First-principles data

According to MACE-MPA-0 (machine-learned potential), Sr2PdPtGe6 (Amm2) has a volume per atom of 21 Å^3/atom. According to r²SCAN, Mn₃O₈V₂ (P-1) has a hole effective mass (harmonic mean over directions) of 1.828 m₀ and a max. atomic spin moment ms of 4.189 Bohr magnetons. Experiment gives Mn3O8V2 (Cmce) an ordered moment of 4 μB (for Mn, 3.04 K, neutron powder diffraction). At the r²SCAN level, Al₅Ti (C2/m) shows an electronic density of states near the Fermi level (within about 0.2 eV) of 0.622 states/eV per atom and a bulk resistivity × MFP, directional mean of 10.35 10⁻¹⁶ Ω m². At the r²SCAN level, Pd4S (P-421c) shows a wavenumber of the lowest-lying optical phonon at the Brillouin zone centre (negative if imaginary) of 56.27 cm-1. According to SCAN, BeSeTeZn (Pmm2) (under uniaxial strain of +3.6% in the [001] direction, other dimensions fixed) has an E_strained − E_unstrained of 7.755 meV per atom and a uniaxial tensile stress (negative in compression) of 3.392 GPa. According to r²SCAN, BiS₂Ti (P-6m2) ([11-20], [0001] shear strain component = +3.6%) has an electronic density of states near the Fermi level (within about 0.2 eV) of 0.279 states/eV per atom, a spin polarization ratio near the Fermi energy of 5.40 %, a max. atomic spin moment ms of 0.695 Bohr magnetons, an E_strained − E_unstrained of 0.683 meV per atom and a τ_shear of 0.284 GPa. According to MACE-MPA-0 (machine-learned potential), Bi₃Ga₅InP₃ (P3m1) has a formation energy per atom of -0.1 eV/atom. At the MACE-MPA-0 (machine-learned potential) level, AgAu₂Cu₉ (P-3m1) shows an elastic tensor component C44 of 39.10 GPa, a Poisson's ratio (Voigt–Reuss–Hill average) of 0.343, an aggregate compressional wave velocity VP of 4.164 km s⁻¹, a polycrystalline transverse sound velocity of 2.037 km s⁻¹ and a Debye temperature derived from elastic moduli of 285.5 K. At the r²SCAN level, In4Al4P3As5 (Cm) (remark: without LO-TO splitting) shows a top zone-centre optical mode of 408 cm-1. According to rSCAN, Al₂Pd (P-62m) (remark: doubtful: it includes the strain energy of another functional's geometry) has an E − E(Fm-3m) of 50.23 meV per atom. According to AM05, TaV2W3C3 (P3m1) has an electronic density of states near the Fermi level (within about 0.2 eV) of 0.402 states/eV per atom. At the PBEsol level, B₂Ir₂LaN (I4/mmm) shows a compression modulus of 245 GPa. According to LAK, Cu3Au-type Pt₃Ti ([111] axis strained uniaxially by +2%) has an electronic density of states near the Fermi level (within about 0.2 eV) of 0.352 states/eV per atom, a ⟨vF⟩ of 2.697 10⁵ m/s, an E_strained − E_unstrained of 6.012 meV per atom and a uniaxial tensile stress (negative in compression) of 6.054 GPa. At the HSE12 level, C₂SSc₄Se (P-6m2) (remark: doubtful) shows a theoretical energy gap of 0.4 eV. According to r²SCAN, MgRh₃V₂ (P4/mmm) has a volume per atom of 14 Å^3/atom. According to RPA@r²SCAN, PtS₅SeSn₂ (P3m1) has a formation energy per atom of -0.5 eV/atom. At the PBEsol level, Mg₃S₂Te₄Zn₃ (P3m1) shows a volume per atom of 27 Å^3/atom. At the optB86b-vdW level, C₄Mo₃W (Cm) shows a theoretical energy gap of 0.0 eV. According to PBEsol, CdS₂Zn (R3m) ([0001] axis strained uniaxially by -2.4%) has a volume per atom of 22 Å^3/atom. At the PBEsol level, Bi₂BrO₄Sm (P4/mmm) shows a magnetization M of 0.6 μB per atom. According to PBEsol, BaSr₂Zn (P4/mmm) has a volume per atom of 41 Å^3/atom. At the r²SCAN level, BCo₂SiZr (I4mm) shows a bulk resistivity × MFP, c direction of 8.952 10⁻¹⁶ Ω m². At the PBEsol level, CdPb₂Se₄Sn (R3m) shows a volume per atom of 26 Å^3/atom. At the HSE06 level, Al₂N₄SnZn (Pm) shows a theoretical energy gap of 2.1 eV.